We ran r²SCAN on 75R-silicon carbide and found that its a is 3.078 Å, its c-axis lattice parameter is 188.9 Å, its crystallographic density Dx is 3.222 g/cm³, its mean NN distance is 1.885 Å and its smallest separation between any silicon atom and another atom is 1.884 Å. In experiments on it, a = 3.08, c = 211.4 Å (84R) and the density is 3.21 g/cm³ (75R).
When triclinic BCrF₆In (P1) (spins parallel) is calculated with PBEsol, the a is 4.784 Å, the lattice parameter b is 5.601 Å, the c-axis lattice parameter is 5.837 Å, the crystallographic density Dx is 3.297 g/cm³ and the mean NN distance is 1.665 Å.
When orthorhombic ordered Sc₄As₀.₅P₀.₅Bi₃ (Immm) (-0.5% biaxial strain in the (100) plane) is calculated with r²SCAN, the a is 8.272 Å, the lattice parameter b is 8.302 Å, the c-axis lattice parameter is 11.67 Å, the crystallographic density Dx is 7.126 g/cm³, the mean NN distance is 2.849 Å and the shortest center-to-vertex distance in the Bi coordination polyhedron is 2.923 Å.
We ran r²SCAN on trigonal Al₂Ga₄PSb₅ (P3m1) (+2.25% uniaxial strain along [1-100]) and found that its a is 4.315 Å, its c-axis lattice parameter is 21.00 Å, its crystallographic density Dx is 4.838 g/cm³, its mean NN distance is 2.587 Å, its shortest center-to-vertex distance in the Sb coordination polyhedron is 2.632 Å and its distance from antimony to the furthest atom in its first coordination sphere is 2.688 Å.
We ran r²SCAN on MgFePd6 (Fmm2) and found that its a is 5.548 Å, its lattice parameter b is 5.551 Å, its c-axis lattice parameter is 15.42 Å, its crystallographic density Dx is 10.05 g/cm³ and its mean NN distance is 2.719 Å.
We ran r²SCAN on Fe13Ga3 (Amm2) and found that its a is 8.190 Å, its lattice parameter b is 5.689 Å, its c-axis lattice parameter is 8.298 Å, its crystallographic density Dx is 8.032 g/cm³, its mean NN distance is 2.472 Å and its shortest center-to-vertex distance in the Fe coordination polyhedron is 2.461 Å.
We ran r2SCAN+D3(BJ) on rhombohedral As₂CV₂ (R-3m) (+1.5% biaxial strain in the (0001) plane) and found that its a is 3.013 Å, its c-axis lattice parameter is 28.28 Å, its crystallographic density Dx is 5.907 g/cm³, its mean NN distance is 2.262 Å, its shortest center-to-vertex distance in the As coordination polyhedron is 2.579 Å and its distance from arsenic to the furthest atom in its first coordination sphere is 2.579 Å.
We ran r²SCAN on trigonal AuPd₂Te₆ (P-31m) (-2.4% biaxial strain in the (0001) plane) and found that its a is 6.960 Å, its c-axis lattice parameter is 5.335 Å, its crystallographic density Dx is 8.721 g/cm³, its mean NN distance is 2.721 Å, its shortest center-to-vertex distance in the Au coordination polyhedron is 2.803 Å and its distance from gold to the furthest atom in its first coordination sphere is 2.803 Å.
When Ni2CuSn4 (R-3m) is calculated with r²SCAN, the a is 4.177 Å, the c-axis lattice parameter is 25.90 Å, the crystallographic density Dx is 8.347 g/cm³ and the mean NN distance is 2.574 Å.
When C10H4Cl2N2S (P-1) (at 1.5 GPa) is calculated with HSE06+D3, the a is 6.610 Å, the lattice parameter b is 8.443 Å, the c-axis lattice parameter is 9.210 Å, the crystallographic density Dx is 1.891 g/cm³, the mean NN distance is 1.280 Å and the shortest center-to-vertex distance in the H coordination polyhedron is 1.081 Å. As measured, C10H4Cl2N2S (P-1) has a = 6.888, b = 8.696, c = 9.612 Å (single crystal, 299 K, single-crystal diffraction, on the paper's own axes).
We ran r²SCAN on tetragonal Cu₄Pt₅Rh (P4/mmm) and found that its a is 2.741 Å, its c-axis lattice parameter is 18.22 Å, its crystallographic density Dx is 16.17 g/cm³ and its mean NN distance is 2.651 Å.
When Ga4AlBAs6 (P3m1) (-2% biaxial strain in the (11-20) plane) is calculated with HSE06, the a is 3.867 Å, the c-axis lattice parameter is 18.89 Å, the crystallographic density Dx is 5.121 g/cm³, the mean NN distance is 2.322 Å, the shortest center-to-vertex distance in the Ga coordination polyhedron is 2.388 Å and the distance from gallium to the furthest atom in its first coordination sphere is 2.418 Å.
We ran r²SCAN on tetragonal Mo₇Nb (P4/mmm) (at 10 GPa) and found that its a is 4.427 Å, its c-axis lattice parameter is 6.278 Å, its crystallographic density Dx is 10.32 g/cm³, its mean NN distance is 2.709 Å, its shortest center-to-vertex distance in the Mo coordination polyhedron is 2.705 Å and its distance from molybdenum to the furthest atom in its first coordination sphere is 2.722 Å.
When tetragonal uranium disilicide (I4₁/amd) is calculated with r²SCAN, the a is 3.865 Å, the c-axis lattice parameter is 14.08 Å, the crystallographic density Dx is 9.287 g/cm³ and the mean NN distance is 2.514 Å. Experimentally, it has a = 3.98 Å (X-ray diffraction) and a density of 8.98 g/cm³ (body-centred tetragonal, theoretical density).
When monoclinic CdCuGaS₃ (Cm) is calculated with HSE06, the a is 12.92 Å, the lattice parameter b is 3.866 Å, the c-axis lattice parameter is 5.578 Å, the crystallographic density Dx is 4.511 g/cm³ and the mean NN distance is 2.324 Å.
When ScMnRh2 (P4/mmm) is calculated with PBEsol, the a is 4.337 Å, the c-axis lattice parameter is 3.126 Å, the crystallographic density Dx is 8.634 g/cm³ and the mean NN distance is 2.673 Å.
We ran HSE06 on rhombohedral ordered In₀.₂Al₀.₈As₀.₈Sb₀.₂ (R3m) (+0.5% biaxial strain in the (0001) plane) and found that its a is 4.162 Å, its c-axis lattice parameter is 50.70 Å, its crystallographic density Dx is 4.218 g/cm³, its mean NN distance is 2.498 Å, its shortest center-to-vertex distance in the As coordination polyhedron is 2.447 Å and its distance from arsenic to the furthest atom in its first coordination sphere is 2.642 Å.
When monoclinic AlCuPt₂W₂ (P2₁/m) (-1% biaxial strain in the (001) plane) is calculated with r²SCAN, the a is 5.408 Å, the lattice parameter b is 2.719 Å, the c-axis lattice parameter is 11.88 Å, the crystallographic density Dx is 16.12 g/cm³, the mean NN distance is 2.636 Å and the shortest center-to-vertex distance in the W coordination polyhedron is 2.697 Å.
We ran r²SCAN on Ti4Mn3Rh (P4/mmm) (-4.5% uniaxial strain along [110]) and found that its a is 2.960 Å, its c-axis lattice parameter is 12.13 Å, its crystallographic density Dx is 7.195 g/cm³, its mean NN distance is 2.493 Å, its shortest center-to-vertex distance in the Mn coordination polyhedron is 2.454 Å and its distance from manganese to the furthest atom in its first coordination sphere is 2.646 Å.
When YScN2 (C2/m) (-1.5% uniaxial strain along [010]) is calculated with r²SCAN, the a is 5.789 Å, the lattice parameter b is 9.868 Å, the c-axis lattice parameter is 5.772 Å, the crystallographic density Dx is 5.177 g/cm³, the mean NN distance is 2.298 Å and the shortest center-to-vertex distance in the Y coordination polyhedron is 2.333 Å.
When C4H5N3O2 (P1) is calculated with r2SCAN+D3(BJ) (remark: doubtful: two programs disagree under rVV10), the a is 3.916 Å. Measurements on it find a = 3.898, b = 5.723, c = 6.267 Å (single crystal, 104.8 K, single-crystal X-ray diffraction, on the paper's own axes).
We ran r²SCAN on trigonal Al₅InP₃Sb₃ (P3m1) (-0.8% biaxial strain in the (0001) plane) and found that its a is 4.116 Å, its c-axis lattice parameter is 20.66 Å, its crystallographic density Dx is 3.877 g/cm³, its mean NN distance is 2.480 Å, its shortest center-to-vertex distance in the In coordination polyhedron is 2.547 Å and its distance from indium to the furthest atom in its first coordination sphere is 2.702 Å.
When trigonal S₃Sn₂Te₃Zr (P3m1) is calculated with r2SCAN+rVV10, the a is 3.863 Å, the c-axis lattice parameter is 19.15 Å, the crystallographic density Dx is 5.418 g/cm³, the mean NN distance is 2.738 Å, the shortest center-to-vertex distance in the Sn coordination polyhedron is 2.631 Å and the distance from tin to the furthest atom in its first coordination sphere is 2.899 Å.
We ran r2SCAN+D3(BJ) on NbS2 (P-6m2) (at 3 GPa) and found that its a is 3.295 Å, its c-axis lattice parameter is 6.247 Å, its crystallographic density Dx is 4.438 g/cm³, its mean NN distance is 2.455 Å, its shortest center-to-vertex distance in the S coordination polyhedron is 2.455 Å and its distance from sulfur to the furthest atom in its first coordination sphere is 2.455 Å. Measurements on NbS2 (P-6m2) find a = 3.29 Å (film, 1 layer, 30 K, LEED). Measurements on NbS2 (phase not stated) at ambient pressure find a density of 4.6 g/cm³.
We ran PBEsol on hexagonal Ge₂NbZr (P-6m2) (at 5 GPa) and found that its a is 3.895 Å, its c-axis lattice parameter is 5.505 Å, its crystallographic density Dx is 7.564 g/cm³ and its mean NN distance is 2.620 Å.
We ran r²SCAN on hexagonal MnMoP₂ (P6₃/mmc) and found that its a is 3.258 Å, its c-axis lattice parameter is 12.03 Å, its crystallographic density Dx is 6.394 g/cm³ and its mean NN distance is 2.385 Å.
We ran PBEsol on NiPd2Fe (P4/mmm) (+2% biaxial strain in the (001) plane) and found that its a is 3.850 Å, its c-axis lattice parameter is 3.538 Å, its crystallographic density Dx is 10.37 g/cm³, its mean NN distance is 2.614 Å, its shortest center-to-vertex distance in the Fe coordination polyhedron is 2.614 Å and its distance from iron to the furthest atom in its first coordination sphere is 2.722 Å.
We ran r²SCAN on PdNi3Au3In3 (P3m1) and found that its a is 4.324 Å, its c-axis lattice parameter is 10.66 Å, its crystallographic density Dx is 11.71 g/cm³, its mean NN distance is 2.584 Å, its shortest center-to-vertex distance in the Pd coordination polyhedron is 2.598 Å and its distance from palladium to the furthest atom in its first coordination sphere is 2.922 Å.
We ran PBEsol on monoclinic Ba₂O₉SrTi₃ (Cm) and found that its a is 16.80 Å, its lattice parameter b is 5.597 Å, its c-axis lattice parameter is 3.952 Å, its crystallographic density Dx is 5.806 g/cm³, its mean NN distance is 2.063 Å and its lattice parameter β (conventional cell) is 90.11 °.
We ran PBEsol on cubic Ag₂CeIn (Fm-3m) and found that its a is 6.994 Å, its crystallographic density Dx is 9.137 g/cm³ and its mean NN distance is 3.029 Å. Measurements on Ag2CeIn (Fm-3m) find a = 7.108 Å (L21 type (Heusler)).
When monoclinic Pt₂Si₄Zr₃ (C2/m) is calculated with r²SCAN, the a is 9.939 Å, the lattice parameter b is 4.045 Å, the c-axis lattice parameter is 7.960 Å, the crystallographic density Dx is 8.555 g/cm³, the mean NN distance is 2.500 Å and the lattice parameter β (conventional cell) is 109.7 °.
We ran r²SCAN on orthorhombic Ag₂Cl₃Li (Fmmm) and found that its a is 5.459 Å, its lattice parameter b is 5.463 Å, its c-axis lattice parameter is 16.28 Å, its crystallographic density Dx is 4.501 g/cm³ and its mean NN distance is 2.668 Å.